Q: What does GGA-PBEsol give for a substitutional Si impurity at the Al site in ordered AlSb$_{0.5}$As$_{0.5}$ (P$\bar{4}$m2) (1 out of 16)?
A: The substitutional energy is 1.48 eV.

Q: What does DFT-LDA give for a 2D sheet of ordered W$_{0.5}$Mo$_{0.5}$O$_3$ (Pmn2$_1$) (1L) (remark: doubtful: it includes the strain energy of another functional's geometry)?
A: The formation energy from the elements is -2.30 eV per atom.

Task: estimate the r2SCAN+SOC result for substitutional Ta in Sc (Fm$\bar{3}$m) (1 out of 27).
Answer: mean density of states in a window of roughly ±0.4 eV centred on E$_F$ 1.639 states/eV per atom

Q: What does LAK give for a 2D sheet of BP (P$\bar{6}$m2) (1L)?
A: The calculated E$_g$ (direct) is 1.165 eV.
Experimentally, BP (F-43m) has a smallest direct gap of 4.25 eV (film, photo- and electroreflectance).